Computed values

At the GGA-PBE level, W3Nb3C5 (Cm, no. 8) (remark: doubtful: it includes the strain energy of another functional's geometry) shows a formation enthalpy of -0.31 eV per atom.

According to GGA-PBEsol, In2Al2Se3S3 (C2) has a formation enthalpy of -0.72 eV per atom.

At the r²SCAN+D3(BJ) level, a sheet of WMoTe4 (Pmn21) (1 layer) shows a formation enthalpy of -0.11 eV per atom.

According to rSCAN, ordered Ta0.5Nb0.5As (Imm2, no. 44) (remark: doubtful: it includes the strain energy of another functional's geometry) has a formation enthalpy of -0.74 eV per atom.

According to GGA-PBEsol, HfZrSiGeO8 (I-4m2) has a formation enthalpy of -2.96 eV per atom.

At the GGA-PBE level, Sn2Si3CGe4 (Cm, no. 8) (remark: doubtful: it includes the strain energy of another functional's geometry) shows a formation enthalpy of 0.28 eV per atom.

According to GGA-PBEsol, a sheet of Hf2Pt2SeS7 has a formation enthalpy of -0.98 eV per atom.

At the PET-OMat-S (machine-learned potential) level, AlBN2 (P3m1) shows a formation enthalpy of -0.98 eV per atom.

According to BLYP, NiTiGe (Pnma, no. 62) (remark: doubtful: it includes the strain energy of another functional's geometry) has a formation enthalpy of -0.48 eV per atom.

According to GGA-PBEsol, VWTiHfO8 (Pm, no. 6) has a formation enthalpy of -2.63 eV per atom.

At the RPBE level, MgMnN2 (I-42d) (remark: doubtful: it includes the strain energy of another functional's geometry) shows a formation enthalpy of -0.45 eV per atom.

At the SevenNet-0 (machine-learned potential) level, ordered ZnS0.6Te0.4 (C2, no. 5) shows a formation enthalpy of -0.63 eV per atom.

At the PET-OMAD-S (machine-learned potential) level, BiSb3Se2Te4 (Cm, no. 8) shows a formation enthalpy of -0.19 eV per atom.

At the SevenNet-0+D3(BJ) (machine-learned potential) level, ordered InGa0.5Al0.5O3 (R-3, no. 148) shows a formation enthalpy of -2.02 eV per atom.

At the PET-OMAD-S+D3(BJ) (machine-learned potential) level, ordered PbHf0.75Zr0.25S3 (Pm, no. 6) shows a formation enthalpy of -1.29 eV per atom.

At the r²SCAN level, Zn6P3I2Br (P31m, no. 157) shows a formation enthalpy of -0.47 eV per atom.

According to GGA-PBE, Mo2WReO12 (I4mm, no. 107) (remark: doubtful: it includes the strain energy of another functional's geometry) has a formation enthalpy of -1.91 eV per atom.

When PtAl2 (Fm-3m) is measured, the formation enthalpy is -252 kJ/mol, or -0.8706 eV/atom (quoted from the de Boer and Pretorius compilations). According to PET-OMAD-S (machine-learned potential), fluorite-type PtAl2 (Fm-3m) has a formation enthalpy of -0.86 eV per atom.

According to PBEsol+D3(BJ), an atomically thin sheet of antimony oxysulfide (remark: doubtful: it includes the strain energy of another functional's geometry) has a formation enthalpy of -0.55 eV per atom.

At the AM05 level, In5AsSb4 (R3m) shows a formation enthalpy of -0.12 eV per atom.

At the GGA-PBE level, ordered Hf0.5Ti0.5N (C2/m, no. 12) (remark: doubtful: it includes the strain energy of another functional's geometry) shows a formation enthalpy of -1.77 eV per atom.

At the GGA-PBEsol level, In3PAsSb (Imm2) shows a formation enthalpy of -0.12 eV per atom.

At the PET-MAD-S 1.6 (machine-learned potential) level, ThSi2-type BaGe2 (I41/amd) shows a formation enthalpy of -0.59 eV per atom.

At the GGA-PBE level, Li2ScAg2 (C2/m) (remark: doubtful: it includes the strain energy of another functional's geometry) shows a formation enthalpy of -0.16 eV per atom.

At the RPBE level, Hf2SnO6 (C222, no. 21) shows a formation enthalpy of -2.51 eV per atom.

According to vdW-DF-cx, HfTiS2Se2 (P-3m1) (remark: doubtful: it includes the strain energy of another functional's geometry) has a formation enthalpy of -1.42 eV per atom.

According to r²SCAN, MoWMgCaO8 (I-4, no. 82) (remark: doubtful: it includes the strain energy of another functional's geometry) has a formation enthalpy of -2.65 eV per atom.

At the MACE-MPA-0 (machine-learned potential) level, an atomically thin sheet of indium phosphide (P4/nmm, no. 129) (1 monolayer) (remark: doubtful: it includes the strain energy of another functional's geometry) shows a formation enthalpy of 0.11 eV per atom.

As measured, SiO2 (P43212) has a formation enthalpy of -909.5 kJ/mol (α-cristobalite, 298 K). At the DFT-LDA level, alpha-cristobalite SiO2 (P43212) shows a formation enthalpy of -3.14 eV per atom.

At the DFT-LDA level, Ge5Si7 (Cm, no. 8) shows a formation enthalpy of 0.02 eV per atom.

At the r²SCAN level, WSSe (Pm, no. 6) (remark: doubtful: it includes the strain energy of another functional's geometry) shows a formation enthalpy of -0.75 eV per atom.

At the DFT-LDA level, B2NP (R3m, no. 160) (remark: doubtful: it includes the strain energy of another functional's geometry) shows a formation enthalpy of -0.43 eV per atom.